Simulation summary

triclinic CNS₂F₅ in P-1, triclinic by HSE06 hybrid DFT -> calculated energy band gap 4.45 eV
Mo2N3 in P63/mcm by r2SCAN meta-GGA -> crystal density 7.06 g/cc, energy above the convex hull of competing phases 153 meV per atom, cohesive energy of the solid 5.49 eV per atom, electronic DOS g(EF) 0.15 per eV per atom
tetragonal Sr₃Mg₂RuO₃ in P4/nmm, tetragonal by r2SCAN meta-GGA -> bulk modulus B 92 GPa
(010)-oriented orthorhombic CuI surface in Cmcm, orthorhombic by r2SCAN+rVV10 -> surface energy γ 0.10 J m-2
rhombohedral Ag₃BiCu₃O₈ in R-3m, rhombohedral by r2SCAN meta-GGA -> heat of formation -0.54 eV per atom
(11-20)-oriented rhombohedral Ba₃Pt₂ surface in R-3, rhombohedral by r2SCAN+rVV10 -> work function 2.37 eV
monoclinic Dy₁₂TiSi₁₁O₄₁ in Cm, monoclinic by r2SCAN meta-GGA -> bulk modulus B 147 GPa
trigonal CoRhAlGe₂ in P3m1, trigonal by r2SCAN meta-GGA -> V/N 14.4 A^3/atom
Co12Ni9Te4 in P4mm by r2SCAN meta-GGA -> crystal density 8.53 g/cc, energy above the convex hull of competing phases 60 meV per atom, cohesive energy of the solid 4.33 eV per atom, electronic DOS g(EF) 0.55 per eV per atom
triclinic AuGe₇V₁₆O₄₈ in P1, triclinic by r2SCAN+U -> energy above the convex hull of competing phases 82 meV per atom
tetragonal Ca₃SiO₅ in P4/ncc, tetragonal by an estimate of Ce³⁺'s light (PBEsol ΔSCF and a learned potential's force constants) -> predicted Stokes shift ΔS of the Ce³⁺ activator 0.28 eV, est. emission FWHM per band (Ce³⁺ doublet, 300 K) 218 meV
MoS2 in C2/m by r2SCAN+D4 -> crystal density 4.88 g/cc, energy above the convex hull of competing phases 182 meV per atom, electronic DOS g(EF) 0.35 per eV per atom; vs experiment: MoS2 (molybdenite, P63/mmc): density 5.06 g/cm³
monoclinic B₃₇N₃₅ in Cm, monoclinic by r2SCAN meta-GGA -> V/N 9.3 A^3/atom
tetragonal ScTa₄Ge₃ in I4/mcm, tetragonal by r2SCAN meta-GGA -> calculated energy band gap 0.00 eV
monoclinic CaMgAuI₅ in C2/m, monoclinic by r2SCANh -> V/N 39.9 A^3/atom
rhombohedral Pt₈PSe₇ in R3m, rhombohedral by r2SCAN meta-GGA -> V/N 20.3 A^3/atom
monoclinic ZnAl₆GeP₈ in Cm, monoclinic by r2SCAN meta-GGA -> crystal density 2.78 g/cc, energy above the convex hull of competing phases 26 meV per atom, cohesive energy of the solid 3.98 eV per atom
(0001)-oriented trigonal Zr₂NTe₂ surface in P-3m1, trigonal by r2SCAN meta-GGA -> work function 4.89 eV
hexagonal Zn₃W₃O₈ in P6₃mc, hexagonal by HSE06 hybrid DFT -> calculated minimum direct band gap 2.04 eV, calculated energy gap including spin-orbit interaction 1.93 eV
tetragonal Ta₂NbO₃ in P4/mmm, tetragonal by r2SCAN meta-GGA -> magnetization M 0.00 μB/atom
cubic MoNi₁₀B₃ in Fm-3m, cubic by r2SCAN meta-GGA -> magnetization M 0.00 μB/atom
tetragonal CdZn₂SiAs₂S₂ in P-4m2, tetragonal by G0W0 with spin-orbit coupling -> calculated energy band gap 1.43 eV
(210)-oriented half-Heusler TiCoSb surface, spin-restricted by r2SCAN+rVV10 -> surface energy γ 2.39 J m-2
Si8BC6N in P21/m by r2SCAN meta-GGA -> shear modulus of elasticity 180 GPa, elastic modulus 420 GPa